Calculated properties

In experiments on bulk Cs2O (R-3m), the smallest direct gap is 2.2 eV (powder, 4.2 K, optical absorption).
Q: What does HSE06@PBE give for the rhombohedral Cs$_2$O (11$\bar{2}$0) surface (R$\bar{3}$m) (6.4 Å thick layer)?
A: The theoretical minimum direct band gap is 1.885 eV.

In the lab, Ge (Fd-3m) shows a volume of 22.63 Å³/atom (298 K, diffraction).
Q: What does GGA-PBEsol give for Ge?
A: The atomic volume is 23 Å^3/atom.

Q: What does GGA-PBE give for the trigonal HgZnO$_2$ (11$\bar{2}$0) surface (P3m1) (5.1 Å thick layer)?
A: The theoretical bandgap energy is 1.5 eV.

Q: What does GGA-PBE give for the orthorhombic TaW (010) surface (Cmmm) (13.9 Å thick layer)?
A: The density of states within about 0.2 eV of the Fermi energy is 0.862 states/eV per atom.

Task: estimate the GGA-PBEsol result for the orthorhombic GeSiO$_4$ (100) surface (Pmn2$_1$) (5.6 Å thick layer).
Answer: ionization energy 8.0 eV

Q: What does r²SCAN give for a neutral vacancy on the O sublattice ($\mathrm{V_{O}}$) (6-fold site) in tetragonal Ba$_2$CaWO$_6$ (I4/m) (supercell of 30 atoms) (remark: doubtful)?
A: The total magnetization of the cell is 0.028 Bohr magnetons.

Task: estimate the GGA-PBEsol result for a neutral vacancy on the O sublattice ($\mathrm{v_{O}}$) (next to 1 Li, 1 Mn and 1 V) in monoclinic Li$_2$MnFeV$_2$O$_8$ (C2/m) (supercell of 42 atoms).
Answer: mean outward relaxation of the nearest neighbours around the defect 0.048 Å and max. displacement of host atoms 0.120 Å

Q: What does GGA-PBE give for the neutral C interstitial ($\mathrm{C_{i}}$) in cubic Mn (Fm$\bar{3}$m) (supercell of 27 atoms) (remark: doubtful)?
A: The max. displacement of host atoms is 0.128 Å.